| Compound | Space group | System | Method | Remark | Formation energy from the elements [eV per atom] | observed |
|---|---|---|---|---|---|---|
| B2NP | R3m | - | GGA-PBEsol | - | -0.35 | - |
| Zr3TaSi3Ge | Pm | - | rSCAN | doubtful: it includes the strain energy of another functional's geometry | -0.80 | - |
| GaCuBSe4 | I-4 | - | PBEsol+D3 | doubtful: it includes the strain energy of another functional's geometry | -0.25 | - |
| InNdLi2 | Fm-3m | - | SCAN | not the ground state | -0.38 | - |
| InGaSe2 | Cm | - | DFT-LDA | doubtful: it includes the strain energy of another functional's geometry | -0.49 | - |
| SnGeSb2Te5 | R3m | - | r2SCAN+rVV10 | doubtful: it includes the strain energy of another functional's geometry | -0.13 | - |
| GeSb2Te4 | - | sheet | rev-vdW-DF2 | - | -0.06 | - |
| ordered CsCuCl1.5Br1.5 | Cm | - | GGA-PBEsol | - | -1.10 | - |
| periclase (magnesium monoxide) | - | - | PBE+D4 | - | -2.79 | formation enthalpy -601.7 kJ/mol (298 K, Kubaschewski thermochemical tables) |
| T′-lanthanum copper oxide | I4/mmm | - | GGA-PBE | doubtful: it includes the strain energy of another functional's geometry | -2.65 | - |
| zinc metasilicate | Cm | - | PBE+D3(BJ) | - | -1.99 | ZnSiO3 (phase not stated): formation enthalpy -1232 kJ/mol, or -2.554 eV/atom (298 K) |
| ordered Hf1.5Zr1.5N2 | C2/m | - | PET-OMAD-S (machine-learned potential) | - | -1.63 | - |
| AlGa2P3 | Cmc21 | Cmc21 order with 33% unlike pairs | MACE-MPA-0 (machine-learned potential) | - | -0.49 | - |
| CuCoW6 | Pm-3 | - | WC | - | 0.22 | - |
| Al5InAs6 | Pmm2 | - | r²SCAN | - | -0.59 | - |
| Ga6PAs5 | P3m1 | - | PET-OMAD-S (machine-learned potential) | - | -0.32 | - |